SrO (strontium oxide) (P6_3/mmc) by rigid-ion Morse (force field) → average volume per atom 21.0 Å^3/atom [experiment: SrO (Fm-3m): volume = 14.99 Å³/atom (diffraction)]
PbSnCdSe3 (Imm2) by r2SCAN → average volume per atom 26.7 Å^3/atom
Sc2RePt3Si4 (scandium rhenium platinum silicide) (P-4m2) by HSE06 → average volume per atom 16.2 Å^3/atom
BeZnSnGeP4 (Aem2) by r2SCAN → average volume per atom 20.0 Å^3/atom
Au7Al3 intermetallic (C2/m) by PET-OMat-S (machine-learned potential) → average volume per atom 17.5 Å^3/atom
Ag2Rh5 intermetallic (I4/mmm) by r2SCAN → average volume per atom 14.7 Å^3/atom
WMo3CrC5 (Amm2) by r2SCAN → average volume per atom 10.0 Å^3/atom
ZnSnSSe (P6_3mc), biaxially strained by -1% in the (0001) plane by rev-vdW-DF2 → average volume per atom 26.4 Å^3/atom
Sr2CdAg4Ga3 intermetallic (P-4m2) by PBEsol → average volume per atom 21.9 Å^3/atom
In3GaAs3Bi (P4/mmm) by LDA → average volume per atom 23.0 Å^3/atom
Zr2TiPt4Si4 (zirconium titanium platinum silicide) (Immm) by r2SCAN → average volume per atom 16.0 Å^3/atom
MgBePb4S6 (magnesium beryllium lead sulfide) (Cm) by r2SCAN → average volume per atom 25.7 Å^3/atom